crystal & space group & method & theoretical E_gap [eV] & expt. \\
\hline
Rb2Ag17 & Fmmm & r²SCAN+rVV10 & 0.00 & - \\
BaSi2O5 & Cmce & HSE06 & 5.90 & - \\
ordered Mg0.5Cd0.5BeS2 & I-4, no. 82 & HSE06 & 4.19 & - \\
Ba2CaSeO6 & Fm-3m, no. 225 & HSE06 & 4.48 & - \\
InS & I4/mmm, no. 139 & r2SCAN & 0.30 & InS (β, orthorhombic, Pnnm): band gap 2.07 eV (indirect) \\
GeS & Pbcn, no. 60 & HSE06 & 1.58 & GeS (phase not stated): band gap 1.65 eV (indirect, bulk) \\
ordered Mg0.75Zn0.25Te & I-42m, no. 121 & HSE06 & 3.00 & - \\
La8PdTa6MoO32 & P1, no. 1 & r²SCANh & 2.55 & - \\
NaBiO3 & R-3c & HSE06 & 2.50 & NaBiO3 (R-3): band gap 2.53 eV \\
ScGaS3 & C2/c, no. 15 & HSE06 & 2.14 & - \\
Ba7Ca16GeBr48 & P31m, no. 157 & r²SCAN0 & 5.72 & - \\
Ca23PdSn4O32 & Cmmm, no. 65 & r²SCANh & 1.32 & - \\
BaZrO2Te & P4mm, no. 99 & G0W0 with spin-orbit coupling & 1.85 & - \\
NaInSe2 & R-3m, no. 166 & r2SCAN & 1.49 & - \\
Pb2Ta2O7 & C2/c, no. 15 & HSE06 & 3.29 & - \\
Sb2Se3 & P21/c & HSE06 & 1.46 & Sb2Se3 (phase not stated): band gap 1.2 eV (direct, approximate) \\
Ti4PbC3 & R-3m, no. 166 & r2SCAN & 0.00 & - \\
LuZn8Co15S32 & R3m, no. 160 & HSE06 & 1.35 & - \\
LiCaAs & P4/nmm & HSE06 & 1.68 & - \\
Al2SnS4 & I422, no. 97 & DD-r²SCANH with spin-orbit coupling & 2.46 & - \\
defect chalcopyrite CdIn2Te4 & - & HSE06 & 1.67 & band gap 1.26 eV \\
RbNa2Al4Ti6N13 & P-3m1, no. 164 & r2SCAN & 0.53 & - \\
AlOCl & Pmmn, no. 59 & HSE06 & 7.42 & - \\
AgAlF6 & R-3, no. 148 & HSE06 & 2.89 & - \\